{"formula": "orthorhombic AlAsGaInP₂", "sg": "C222₁, #20", "xc": "SCAN", "calculated band gap [eV]": 1.6}
{"formula": "tetragonal Y₄RuAg₃ intermetallic", "sg": "P4/mmm, #123", "xc": "r²SCAN+rVV10", "density of states within about 0.2 eV of the Fermi level [states/eV per atom]": 0.682}
{"formula": "cubic Pd₇Cu intermetallic", "sg": "Fm-3m, #225", "xc": "DFT-LDA", "calculated band gap [eV]": 0.0}
{"formula": "tetragonal lithium sodium silver iodide (LiNa₂AgI₄)", "sg": "I-42m, #121", "xc": "DFT (PBEsol)", "mean electronic relative permittivity": 3.321, "long-wavelength refractive index (mean over directions)": 1.823, "birefringence (extraordinary less ordinary index)": -0.037}
{"formula": "BaSrAg2PAs", "sg": "Imm2", "xc": "PET-OMat-S (machine-learned potential)", "transverse speed of sound in a polycrystal [km/s]": 2.249, "elastic Debye temperature [K]": 250.3}
{"formula": "InGa2AlSb2As2", "sg": "Cm", "xc": "PBE0+SOC", "calculated smallest direct gap [eV]": 1.329}
{"formula": "cubic barium scandium gold oxide (Ba₂ScAuO₆)", "sg": "Fm-3m, #225", "case": "at the lattice parameters of Ba₂YAuO₆", "xc": "r2SCAN meta-GGA", "mean distance to the nearest neighbour [Å]": 2.241, "mean distance from the Sc site to its 6 nearest neighbours [Å]": 2.147}
{"formula": "L12 trinickel aluminide", "case": "uniaxially strained by -1% along [001]", "xc": "vdW-DF2", "net moment [μB per atom]": 0.2, "experimental value": "unstrained Ni3Al (Pm-3m): net moment 0.0563 μB/atom (at a low temperature)"}
{"formula": "orthorhombic Ti₂In intermetallic", "sg": "Cmcm, #63", "case": "biaxially strained by -2.25% in the (001) plane", "xc": "r2SCAN meta-GGA", "calculated band gap [eV]": 0.0}
{"formula": "orthorhombic rhenium iron boride (ReFeB₂)", "sg": "Amm2, #38", "xc": "PBEsol+SOC", "net moment [μB per atom]": 0.4}
{"formula": "Al5P3Sb2", "sg": "R3m", "xc": "PET-OMAD-S (machine-learned potential)", "energy of formation [eV per atom]": -0.3}
{"formula": "monoclinic Cu₂S₃TeV", "sg": "Cm, #8", "case": "biaxially strained by +1.5% in the (001) plane", "xc": "HISS+SOC", "calculated band gap [eV]": 0.0}
{"formula": "hexagonal hafnium diboride", "case": "(10-10) biaxial strain, ε∥ = +2.25%, ε⊥ = 0", "xc": "r2SCAN meta-GGA", "density of states within about 0.2 eV of the Fermi level [states/eV per atom]": 0.094, "energy relative to the unstrained cell [meV/atom]": 19.50, "mean in-plane stress, positive in tension [GPa]": 13.36}
{"formula": "rhombohedral lithium radium antimonide (Li₄RaSb₂)", "sg": "R-3m, #166", "xc": "DFT (PBEsol)", "lowest optical phonon at the zone centre (negative if imaginary) [cm⁻¹]": 59.23}
{"formula": "rhombohedral BaPt₃ intermetallic", "sg": "R-3m, #166", "xc": "r2SCAN meta-GGA", "energy of formation [eV per atom]": -0.7}
{"formula": "orthorhombic silicon diselenide", "sg": "Ibam, #72", "case": "external pressure of 0.5 GPa", "xc": "r²SCAN0", "calculated band gap [eV]": 3.5, "experimental value": "SiSe2 (phase not stated) at ambient pressure: band gap 2.4 eV"}